{"compound": "AgZn2GaO4", "space_group": "P2/m", "system": "+2.4% uniaxial strain along [001]", "method": "GGA-PBEsol", "hole mass (harmonic mean over directions) [m_e]": 0.604, "energy relative to the unstrained cell [meV/atom]": 1.932, "uniaxial stress, positive in tension [GPa]": 2.474}
{"compound": "Janus SnSSe", "space_group": "P3m1", "system": "+2.4% biaxial strain in the (0001) plane, other dimensions held", "method": "GW (G0W0@PBE)", "computed smallest direct gap [eV]": 1.438}
{"compound": "aluminium niobate (AlNbO4)", "space_group": "P-4m2", "system": "under an applied pressure of 6 GPa", "method": "GGA-PBE", "change in volume [%]": -3.213}
{"compound": "Ti4NbN5", "space_group": "I4/mmm", "system": "on the lattice of Hf4NbN5", "method": "GGA-PBEsol", "remark": "doubtful", "density of states within about 0.2 eV of the Fermi level [states/eV per atom]": 0.525}
{"compound": "ordered PbS0.5Te0.5", "space_group": "P4/mmm", "method": "MACE-MPA-0 (machine-learned potential)", "volume [Å³ per atom]": 31.8}
{"compound": "Li16Sb2N8O", "space_group": "R-3", "system": "at 6 GPa", "method": "PBE+D3", "remark": "doubtful", "electron effective mass [electron masses]": 0.48}
{"compound": "La2ScAlO6", "space_group": "R-3", "system": "-1.6% biaxial strain in the (0001) plane", "method": "GGA-PBEsol", "lattice constant a [Å]": 5.467, "lattice constant c [Å]": 13.52, "density [g/cm³]": 6.345, "mean distance to the nearest neighbour [Å]": 2.006, "shortest distance from O to its first shell of neighbours [Å]": 1.893, "longest distance from O to its first shell of neighbours [Å]": 2.050}
{"compound": "Zn3Cd2SeTe4", "space_group": "Imm2", "method": "LDA", "computed band gap [eV]": 0.74}
{"compound": "ordered HgSe0.75Te0.25", "space_group": "P3m1", "method": "SevenNet-0+D3(BJ) (machine-learned potential)", "elastic constant C44 [GPa]": 4.33}
{"compound": "YSbS3", "system": "free-standing 2D crystal", "method": "GGA-PBEsol", "electron affinity [eV]": 4.38}
{"compound": "LiCuCl2", "space_group": "R-3m", "system": "at 6 GPa", "method": "LDA", "hole mass (harmonic mean over directions) [m_e]": 1.362}
{"compound": "quartz (silicon dioxide)", "space_group": "P3221", "system": "+2.4% biaxial strain parallel to (0001)", "method": "GW (G0W0@PBE)", "computed smallest direct gap [eV]": 9.116, "observed": "unstrained SiO2 (P42/mnm): optical gap 8.75 eV (single crystal, 290 K, optical absorption threshold)"}
{"compound": "PZT 50/50 (Pb2ZrTiO6)", "space_group": "P4mm", "system": "-0.5% biaxial strain parallel to (001)", "method": "LDA", "volume [Å³ per atom]": 13.0}
{"compound": "MoReS4", "system": "free-standing 2D crystal, uniaxial strain of +1.6% in the sheet plane, transverse to the shortest primitive vector, no Poisson relaxation", "method": "GGA-PBE", "computed band gap [eV]": 0.00}
{"compound": "layered perovskite MoSr2O4", "space_group": "I4/mmm", "system": "-2.4% uniaxial deformation along [110]", "method": "GGA-PBEsol", "volume [Å³ per atom]": 13.6}
{"compound": "SnMg4SiO8", "space_group": "P3m1", "method": "GGA-PBEsol", "volume [Å³ per atom]": 11.3}
{"compound": "MgCuSn", "space_group": "F-43m", "method": "r²SCAN", "volume [Å³ per atom]": 19.7, "observed": "volume 20.09 Å³/atom (diffraction)"}
{"compound": "Li4NCl", "space_group": "R-3m", "method": "PET-OMat-S (machine-learned potential)", "bulk modulus [GPa]": 40}
{"compound": "tantalum dioxyfluoride (TaO2F)", "space_group": "P42/mmc", "system": "-2.4% biaxial strain parallel to (100)", "method": "HSE06@PBE", "computed band gap [eV]": 4.00, "observed": "unstrained TaO2F (Pm-3m): optical gap 4.1 eV (powder, diffuse reflectance)"}
{"compound": "Bi3SbSe6", "space_group": "R3m", "method": "LDA", "elastic constant C44 [GPa]": 35.19, "Poisson's ratio (Hill average)": 0.245}
{"compound": "Ti3TaC4", "space_group": "Pm-3m", "method": "r²SCAN", "computed band gap [eV]": 0.00}
{"compound": "cubic gallium(III) phosphide", "method": "PBE+D3(BJ)", "Poisson's ratio (Hill average)": 0.235, "Vickers hardness (empirical estimate) [GPa]": 8.023, "longitudinal speed of sound in a polycrystal [km/s]": 6.112, "transverse speed of sound in a polycrystal [km/s]": 3.597, "elastic Debye temperature [K]": 434.7, "observed": "Poisson's ratio 0.31 (single crystal), hardness 940 kgf/mm² (zincblende), longitudinal speed of sound 6.32 km/s (298 K), transverse speed of sound 3.75 km/s, Debye temperature 445 K (zincblende)"}
{"compound": "GaIrCu2", "space_group": "Fm-3m", "system": "under an applied pressure of 5 GPa", "method": "TPSS", "density of states within about 0.2 eV of the Fermi level [states/eV per atom]": 0.432, "mean Fermi velocity [10⁵ m/s]": 7.031}
{"compound": "W2CdZnO8", "space_group": "P2", "method": "SevenNet-l3i5 (machine-learned potential)", "volume [Å³ per atom]": 12.4}
{"compound": "NbMoReWS8", "space_group": "Pmm2", "method": "LDA", "volume [Å³ per atom]": 16.8}
{"compound": "SnGe2SiO8", "space_group": "Cmm2", "method": "HSEsol", "computed smallest direct gap [eV]": 3.616}
{"compound": "HfSSe", "system": "sheet, +2.25% biaxial strain in its plane", "method": "rSCAN", "computed smallest direct gap [eV]": 2.016}
{"compound": "Mg2CaSb2", "space_group": "P-3m1", "system": "using the CaMg2Bi2 cell parameters", "method": "HSE06@PBE", "computed band gap [eV]": 1.47}
{"compound": "TaNbN2", "space_group": "P-6m2", "system": "+1% biaxial strain in the (0001) plane", "method": "LAK", "density of states within about 0.2 eV of the Fermi level [states/eV per atom]": 0.166, "mean Fermi velocity [10⁵ m/s]": 4.353}
{"compound": "Ga6InAlSb6As2", "space_group": "Imm2", "system": "-2.4% uniaxial deformation along [010]", "method": "GGA-PBE", "energy relative to the unstrained cell [meV/atom]": 3.795, "uniaxial stress, positive in tension [GPa]": -1.808}
{"compound": "Sr2TiRuO6", "space_group": "P4/mmm", "system": "at 4.5 GPa", "method": "TPSS", "density of states within about 0.2 eV of the Fermi level [states/eV per atom]": 0.305, "spin polarisation near the Fermi level [%]": 21.88, "largest spin moment on one atom [μB]": 0.778}
{"compound": "MnP-type nickel monosilicide", "space_group": "Pnma", "method": "rSCAN", "density of states within about 0.2 eV of the Fermi level [states/eV per atom]": 0.272}